Calculated properties

- Sc2RuPd (No. 225): GGA-PBEsol near-Fermi-level density of states (DOS, window half-width ≈ 0.2 eV) 0.371 states/eV per atom, mean Fermi velocity ⟨vF⟩ 4.901 10⁵ m/s
- KNp2S6 (No. 71): GGA-PBEsol volume per atom 23 Å^3/atom
- C18H8N4O2 (No. 14): r²SCAN+D3(BJ) lattice constant b 9.004 Å, c-axis length 18.42 Å, mass density 1.679 g/cm³, mean NN distance 1.191 Å, lattice angle β of the conventional cell 98.64 degrees, shortest bond length from H to its first coordination sphere 1.081 Å; vs lab value: b = 9.071 Å (single crystal, 296 K, single-crystal X-ray diffraction, on the paper's own axes)
- NaCuBi2O2Se2 (No. 115): r2SCAN meta-GGA volume per atom 18 Å^3/atom
- Ti4CoCu3 (No. 107), biaxially strained by +0.8% in the (001) plane: GGA-PBEsol volume per atom 14 Å^3/atom
- K2TaNbO6 (No. 8): optB88-vdW electron effective mass 0.60 m0
- InAlPSb (No. 156): BEEF-vdW Hill-averaged shear modulus GH 27.64 GPa, E_VRH 70.23 GPa, single-crystal elastic constant C11 91.16 GPa, single-crystal elastic constant C12 35.10 GPa, single-crystal elastic constant C13 23.69 GPa, single-crystal elastic constant C33 112.0 GPa
- NiZnC4N4 (No. 132), at a pressure of 3 GPa: HSE06 hybrid DFT calculated lowest direct band-gap energy E_dir 5.295 eV
- BaAg2HfSe4 (I222): GGA-PBEsol volume per atom 27 Å^3/atom
- Li2GeTe3 (Cm), Cm order: HSE12 electron effective mass 0.21 m0
- Mg2Sc2O5 (No. 194): MN15-L calculated Eg 3.7 eV
- Cu3TaSe4 (copper tantalum selenide) (No. 121): PET-OMat-S (machine-learned potential) single-crystal elastic constant C44 20.76 GPa, polycrystalline Poisson's ratio ν (Hill average) 0.380, longitudinal sound velocity vl (polycrystalline) 3.693 km s⁻¹, S-wave velocity of the polycrystalline material 1.623 km s⁻¹, Debye temperature from elastic constants 193.8 K